Calculations on Au4Ag2Sn3 (space group #12) with GGA-PBEsol yield a cell volume per atom of 19.7 Å3/atom.
Measurements on unstrained AgGaS2 (I-42d) find a volume of 21.15 Å³/atom (diffraction). With MACE-MPA-0+D3(BJ) (machine-learned potential), we obtain for chalcopyrite AGS (space group #122) (-1.6% biaxial strain in the (100) plane) a cell volume per atom of 21.1 Å3/atom.
Calculations on HfRuGe (space group #62) (+0.5% biaxial strain in the (100) plane) with r2SCAN+SOC yield a D(E) averaged from about 0.4 eV below to about 0.4 eV above E_F of 0.342 states/eV per atom.
Calculations on CsSrBiBr6 (space group #163) with DD-RSH-CAM yield a calculated band gap of 6.08 eV.
Experimentally, unstrained NiPt (disordered, Fm-3m) has a saturation moment per atom of 0.25 μB (disordered, vibrating sample magnetometer). Calculations on CuAu-type NiPt (+1.2% biaxial strain in the (100) plane) with HSE yield a net magnetic moment μ of 0.75 Bohr magnetons per atom.
Calculations on Ta2WMo6 (space group #12) (+2% uniaxial strain along [001], other dimensions held) with r²SCAN yield a calculated band gap of 0.00 eV.
With M06-SX, we obtain for SrCa2Cr3Ni3P6 (space group #22) (at 9 GPa) a calculated band gap of 0.00 eV.
With r²SCAN, we obtain for Lu3Ru2Zn4 (space group #12) (on the lattice of La3Ru2Zn4) a Debye temperature Θ_D from the average sound velocity of 172.3 K.
Calculations on Pb2Hf2ZrO8 (space group #12) (at 15 GPa) with r²SCAN yield a cell volume per atom of 14.0 Å3/atom.
Calculations on Sr3Ta2O8 (space group #166) with MACE-MPA-0 (machine-learned potential) yield a cell volume per atom of 16.5 Å3/atom.
Calculations on CsLiTeBr4Cl2 (space group #5) (at 8 GPa) with PET-OMAD-S (machine-learned potential) yield a cell volume per atom of 24.3 Å3/atom.
Calculations on Ag3BiSe4 (space group Pc) with SOGGA yield a D(E) averaged from about 0.4 eV below to about 0.4 eV above E_F of 0.600 states/eV per atom.